GGA-PBEsol predicts that NbWMo4 (Cmm2, #35) has a density of states N(E) averaged over approximately E_F ± 0.2 eV of 0.505 states/eV per atom, an isotropic shear modulus μ (Hill approximation) of 118.6 GPa, an E_VRH of 310.1 GPa, a Drude plasma energy ħω_p averaged over directions of 7.395 eV, a direction-averaged resistivity scaling figure of merit (ρ_0λ) of 7.561 10⁻¹⁶ Ω m² and a Poisson's ratio ν_H in the Hill approximation of 0.307.
r²SCAN predicts that Ti2NbSn (P4/mmm, #123) has a room-temperature resistivity of 31.5 uOhm cm.
PET-OMat-S (machine-learned potential) gives Y3Pd2Al (P4/mmm) a mean atomic volume of 22.4 Å^3/atom.
r²SCAN+D3(BJ)-ATM predicts that In2TeS (R3m) has a density of states N(E) averaged over approximately E_F ± 0.2 eV of 0.171 states/eV per atom and an average v_F of 6.210 10⁵ m/s.
r²SCAN predicts that Zr3Sb2 (R-3m, #166) has a D_calc of 6.832 g/cm³, a nearest-neighbor distance averaged over all atoms of 2.975 angstrom, a unit-cell edge length a of 6.264 angstrom, a lattice parameter c of 22.19 angstrom and a mean bond length between the Zr site and its 11 nearest neighbours of 3.125 angstrom.
PET-MAD-S 1.6 (machine-learned potential) gives Mg3VRh4 (R-3m, #166) a mean atomic volume of 14.3 Å^3/atom.
BEEF-vdW gives τ-manganese aluminum (P4/mmm, #123) (ε_[100] = -0.5%, uniaxial) a mean atomic volume of 13.2 Å^3/atom.
PET-OMAD-S (machine-learned potential) gives AgTaCu2 (P-6m2, #187) an isotropic shear modulus μ (Hill approximation) of 28.83 GPa, an E_VRH of 81.04 GPa, an elastic tensor component C11 of 176.8 GPa, an elastic tensor component C12 of 155.9 GPa, an elastic tensor component C13 of 87.95 GPa and an elastic tensor component C33 of 266.0 GPa.
GFN1-xTB (tight binding) gives rhombohedral boron nitride a mean atomic volume of 9.2 Å^3/atom. As measured, BN (F-43m) has a volume of 5.91 Å³/atom (diffraction).
GGA-PBEsol gives SrNiAgZn2 (Cmcm, #63) a min. optical phonon freq. at Γ (imag. as negative) of 58.52 1/cm.
GGA-PBEsol predicts that CdZn5Te6 (P-4m2, #115) has a min. optical phonon freq. at Γ (imag. as negative) of 31.79 1/cm, a mean phonon thermal conductivity κ_ph at a temperature of 300 K of 7.820 W/(m K), a lattice thermal conductivity perpendicular to the c axis at 300 K of 8.802 W/(m K), a lattice contribution to the c-axis thermal conductivity at 300 K of 5.856 W/(m K) and an average lattice thermal conductivity of the isotopically pure crystal at 300 K of 8.014 W/(m K).
rev-vdW-DF2 gives ScBa2TaO6 (Amm2) (remark: doubtful: it includes the strain energy of another functional's geometry) a formation energy of -3.41 eV atom⁻¹.
r²SCAN+rVV10 gives In4N2PAs (I-4, #82) ((001) biaxial strain, ε = +3%) an energy difference ΔE with respect to the unstrained lattice of 10.44 meV per atom and an average in-plane stress (tensile positive) of 2.662 GPa.
PET-MAD-S 1.6 (machine-learned potential) predicts that KIF2 (P63/mmc) (+1.5% biaxial strain in the (10-10) plane) has an energy difference ΔE with respect to the unstrained lattice of 1.229 meV per atom and an average in-plane stress (tensile positive) of 0.487 GPa.
GGA-PBEsol predicts that CsYTe2 (P63/mmc) has a min. optical phonon freq. at Γ (imag. as negative) of 29.69 1/cm, a one-third of the trace of the high-frequency dielectric tensor of 6.907, a mean phonon thermal conductivity κ_ph at a temperature of 300 K of 1.791 W/(m K), a lattice thermal conductivity perpendicular to the c axis at 300 K of 1.991 W/(m K), a lattice contribution to the c-axis thermal conductivity at 300 K of 1.392 W/(m K) and an average lattice thermal conductivity of the isotopically pure crystal at 300 K of 1.797 W/(m K).
LDA gives Mg3Zn3GeSe8 (C2/m) a formation energy of -0.66 eV atom⁻¹.
DD-r²SCANH predicts that LiTiRhPb (F-43m, #216) (pressurized to 10 GPa) has a calculated smallest direct gap of 1.890 eV.
PET-OMAD-S+D3(BJ) (machine-learned potential) gives Na4HgSb2 (R-3m) a formation energy of -0.31 eV atom⁻¹.
OFR2 predicts that CdSnPAs (R3m, #160) has a density of states N(E) averaged over approximately E_F ± 0.2 eV of 0.077 states/eV per atom.
r²SCAN gives Fe3CoSn8 (P422) (remark: not the ground state) a density of states N(E) averaged over approximately E_F ± 0.4 eV of 0.496 states/eV per atom, a DOS spin polarization near E_F of -16.33 %, a Γ-point frequency of the computational cell's topmost phonon branch of 193.4 1/cm, a largest on-site spin moment of 2.564 μ_B and an excess enthalpy over a mechanical mixture of I4/mcm FeSn2 and I4/mcm CoSn2 of 3.909 meV per atom.
GGA-PBEsol gives Pd3PtAs8 (R-3, #148) a D_calc of 8.625 g/cm³, a nearest-neighbor distance averaged over all atoms of 2.455 angstrom, a unit-cell edge length a of 8.463 angstrom, a lattice parameter c of 10.37 angstrom, an average distance from Pt to its 6 nearest neighbors of 2.498 angstrom and an average distance from Pd to its 6 nearest neighbors of 2.496 angstrom.
GGA-PBEsol predicts that YCu (Pm-3m) has a calculated band gap of 0.00 eV. In the lab, it shows a band gap of 0 eV (B2 (CsCl type), a metal, no gap).
HSE06 predicts that strontium aluminum niobate (P4/mmm, #123) has a mean atomic volume of 12.0 Å^3/atom.
optB88-vdW predicts that Sc2Co3Ga (R-3m) has a density of states N(E) averaged over approximately E_F ± 0.2 eV of 1.172 states/eV per atom.